Computed values

* rhombohedral V-Mo compound V₃Mo₂ (112̄0) (No. 166), 4.2 Å film: PBEsol surface energy 2.97 J/m²
* enargite-type Cu₃SbS₄, Nb(Sb) center, 1 in 4: optB88-vdW (remark: doubtful: it includes the strain energy of another functional's geometry) substitution energy -2.89 eV
* Hf₃S₃Se₂Te, neutral V(Hf) center (next to 5 S and 1 Se) in a sheet, 27-atom cell: HSEsol calculated widest gap near the Fermi level 1.552 eV, calculated gap between filled and empty levels 1.552 eV
* hexagonal niobium disilicide: PBEsol formation energy -0.66 eV per atom [experiment: formation enthalpy -32.1 kcal/mol (298 K)]
* rhombohedral copper indium hafnium oxide CuInHf₂O₆ (No. 146), neutral In(Hf) center (site 1 of 2), 40-atom cell, from the pure elements: r2SCAN+rVV10 (remark: doubtful: it includes the strain energy of another functional's geometry) formation energy 5.65 eV
* monoclinic Ti₆C₃O₂ (1 1 0) (No. 12), 13.0 Å film: PBEsol calculated band gap 0.00 eV
* orthorhombic hafnium tantalum niobium oxide Hf₂TaNbO₈ (1 0 0) (No. 35), 10.2 Å film: PBEsol (remark: doubtful: a label or description may not fit the structure that was computed) surface energy 0.85 J/m²
* Pd-Ni compound Pd₃Ni, (0001) slab, about 9 Å thick, with Co for the outermost Pd: PBEsol density of states within about 0.2 eV of the Fermi level 1.346 states/eV per atom, spin polarisation near the Fermi level -71.73 %, largest spin moment on one atom 1.946 μB
* rhombohedral zinc carbodiimide (No. 166): GW (G0W0@HSE06) calculated band gap 4.41 eV [experiment: ZnCN2 (I-42d): band gap 4.32 eV (indirect gap)]
* Cr3Rh4 (I4/mmm), (100) surface, 5.3 Å film: PBEsol (remark: doubtful: the cells may differ in a second way, such as a distortion that only some of them made, so their differences needn't come from the stated change) surface energy 2.82 J/m²
* hexagonal zirconium bismuth arsenide Zr₂BiAs (No. 194), Pb(Bi) center, 1 in 8: BEEF-vdW density of states within about 0.4 eV of the Fermi level 0.451 states/eV per atom
* tetragonal palladium chromium telluride PdCr₂Te₄ (No. 141): LDA density of states within about 0.4 eV of the Fermi level 0.536 states/eV per atom, spin polarisation near the Fermi level 21.66 %, largest spin moment on one atom 2.997 μB